Calculated properties

compound  symmetry  case  functional  remark  result  experimental value
NiIr2RuSi8  Cmmm, No. 65  -  DFT-LDA  -  density of states within about 0.4 eV of the Fermi energy 0.355 states/eV per atom  -
AgGaSbCl  R3m  -  DFT (PBE)  -  unit-cell edge length a 4.355 Å; unit-cell edge length c 21.48 Å  -
SnTiSrBaO6  Pmm2, No. 25  -  DFT-LDA  -  density 6.417 g/cc; avg. NN distance rNN 2.092 Å; unit-cell edge length a 5.593 Å; lattice parameter b 5.616 Å; unit-cell edge length c 4.017 Å; mean Ba–neighbor distance (12 nearest neighbors) 2.830 Å  -
MoNbSe2Te2  P-6m2, No. 187  -  r2SCAN meta-GGA  doubtful: the average over energy may be far from the value at the Fermi level itself, and can even change the other way  density of states within about 0.4 eV of the Fermi energy 0.486 states/eV per atom  -
InAl5P3As3  Cm, No. 8  (010) slab, 6.0 Å film  DFT-LDA  -  calculated lowest direct band-gap energy E_dir 0.360 eV  -
indium monosulfide (InS)  C2/m, No. 12  sheet, 3 layers  DFT-LDA  -  calculated lowest direct band-gap energy E_dir 1.641 eV  bulk InS (orthorhombic, Pnnm): smallest direct gap = 2.58 eV (single crystal, 10 K, optical absorption)
gray tin (tin)  -  -  WC  -  bulk elastic modulus 43 GPa  bulk modulus = 43 GPa (diamond cubic (alpha))
InI3O9  P63  -  SevenNet-0+D3(BJ) (machine-learned potential)  -  atomic volume 16.0 Å3/atom  volume = 15.97 Å³/atom (293 K, diffraction)
wurtzite gallium phosphide  -  (10-10) slab, 13.4 Å film  r2SCAN meta-GGA  doubtful: it includes the strain energy of another functional's geometry  surface energy γ 0.78 J/m2  GaP (F-43m): surface energy = 2 J/m² (single crystal, (111) face, indentation bend fracture)
NiFe2  I4/mmm, No. 139  neutral nitrogen interstitial (N_i), 27-atom cell  DFT (PBE)  -  density of states within about 0.4 eV of the Fermi energy 0.849 states/eV per atom; spin polarization near the Fermi level -23.14 %; total spin moment per cell 48.24 Bohr magnetons  -
ordered Ba0.25Sr0.75Cl2  Pm-3m, No. 221  -  DFT (PBEsol)  -  atomic volume 28.5 Å3/atom  -
W2CaBaO8  I-4, No. 82  -  DFT (PBEsol)  -  atomic volume 14.7 Å3/atom  -
Ca2SrF6  Immm, No. 71  (110) slab, 9.8 Å film  HSE06@PBE  -  electron affinity 1.16 eV  -
Ni3Sn2Sb2  C2/m  -  DFT (PBE)  -  density of states within about 0.2 eV of the Fermi energy 0.437 states/eV per atom  -
willemite-II silicon nitride  -  neutral silicon-site vacancy (VSi), 28-atom cell  DFT (PBE)  doubtful  maximum site-projected spin moment 0.235 Bohr magnetons  -
Ir2BaP2  I4/mmm, No. 139  rubidium on the barium site (RbBa), 1 in 5  DFT (PBEsol)  -  density of states within about 0.4 eV of the Fermi energy 0.429 states/eV per atom  -
NiCoSi4  R-3m, No. 166  -  r2SCAN meta-GGA  -  density of states within about 0.4 eV of the Fermi energy 0.188 states/eV per atom  -
Zr2CSn MAX phase  -  (11-20) slab, 6.8 Å film  DFT (PBE)  -  avg. NN distance rNN 2.402 Å; slab thickness d between the centres of the outermost atoms 4.994 Å; minimum interatomic distance 2.154 Å  -
platinum disulfide (PtS2)  P-3m1, No. 164  sheet, 3 layers  DFT-LDA  -  electron affinity 4.83 eV  -
L10 FeNi  P4/mmm, No. 123  (110) slab, 5.2 Å film  DFT (PBE)  -  work function 4.41 eV  -
Al5CuO8  Pmna, No. 53  -  DFT (PBEsol)  -  bulk elastic modulus 214 GPa  -
ordered Zr0.5Ti0.5N  R-3m, No. 166  -  DFT-LDA  -  density of states within about 0.4 eV of the Fermi energy 0.405 states/eV per atom  -
Sn3Zn2Mg2GeO12  R3, No. 146  -  MACE-MPA-0 (machine-learned potential)  -  bulk elastic modulus 151 GPa  -
NbTaLiKO6  R3, No. 146  barium on the potassium site (BaK), 1 in 4  DFT (PBEsol)  -  unit-cell edge length a 5.594 Å; unit-cell edge length c 13.95 Å; mean dopant-site bond length (CN = 12) 2.799 Å; ΔV_atom/V_atom 1.379 %  -
ordered GaP0.5Sb0.5  P3m1, No. 156  (11-20) slab, 4.1 Å film  DFT (PBEsol)  -  valence band maximum below the vacuum level 5.37 eV  -
2H-tin disulfide  P-3m1, No. 164  under -1.2% of biaxial strain in the (0001) plane  PBE+D3(BJ)  -  unit-cell edge length a 3.623 Å; unit-cell edge length c 5.859 Å  unstrained SnS2 (CdI2 type (C6), P-3m1): a = 3.645 Å
R8 germanium  -  under +2.4% of biaxial strain in the (0001) plane  optB88-vdW  -  density of states within about 0.4 eV of the Fermi energy 0.208 states/eV per atom  -
B2 FeCo  Pm-3m, No. 221  (110) slab, 10.0 Å film  DFT (PBE)  -  calculated electronic band gap 0.00 eV  bulk FeCo (phase not stated): band gap = 0 eV (metallic, no gap)
ordered Cd0.25Zn0.75O  P3m1, No. 156  neutral zinc-on-cadmium antisite defect (ZnCd), 32-atom cell  HSE06@PBE  -  calculated largest Eg near the Fermi energy 2.007 eV; calculated HOMO-LUMO gap 2.007 eV  Cd0.25Zn0.75O (alloy, P63mc): band gap = 2.46 eV (film, near-band-edge luminescence)
LuCsS2  R-3m, No. 166  -  PET-OMat-S (machine-learned potential)  -  bulk elastic modulus 43 GPa  -
anti-NiAs-type niobium nitride  -  -  r2SCAN meta-GGA  -  density of states within about 0.2 eV of the Fermi energy 0.180 states/eV per atom; average Fermi velocity 4.567 10⁵ m/s  -
CdHg2Te3  C2, No. 5  -  DFT (PBEsol)  -  hole effective mass (harmonic mean over directions) 0.491 m₀  -